First-principles data

With DFT (r2SCAN), we obtain for rhombohedral Cr2MoRu [R-3m] (constrained to the Cr2MoFe lattice) a density of states within about 0.4 eV of the Fermi energy of 1.362 states/eV per atom and a Γ-point frequency of the computational cell's topmost phonon branch of 258.6 cm^-1.

Calculations on tetragonal InTiAl2Sb4 [I-4] with DFT (LDA) yield a net spin moment of 0.12 μ_B/atom.

Calculations on monoclinic SnSi2Ge3 [Cm] with hybrid DFT (HSE06) yield a computed VBM–CBM gap of 0.73 eV.

With hybrid DFT (HSE06), we obtain for monoclinic TiPt [P2_1/m] an average volume per atom of 15.3 Å³ per atom. As measured, TiPt (Pm-3m) has a volume of 16.26 Å³/atom (diffraction).

Calculations on triclinic BaCu2GeS3Se [P1] with rVV10 yield a hole effective mass m_h* harmonically averaged over directions of 0.858 mₑ.

Calculations on trigonal LaHfNbO6 [P-31c] with DFT (PBEsol) yield a lowest q = 0 optical phonon frequency ν_opt (minus sign if imaginary) of 65.32 cm^-1, an average electronic part of the relative permittivity of 4.723, a n_avg (long-wavelength limit, mean over directions) of 2.173 and an optical birefringence (extraordinary minus ordinary) of -0.199.

Calculations on Pb3In2O5Se [P4/mmm] with mTASK yield a hole effective mass m_h* harmonically averaged over directions of 0.570 mₑ.

With DFT (r2SCAN), we obtain for monoclinic Sr2GaBiO6 [C2/m] a computed VBM–CBM gap of 1.05 eV.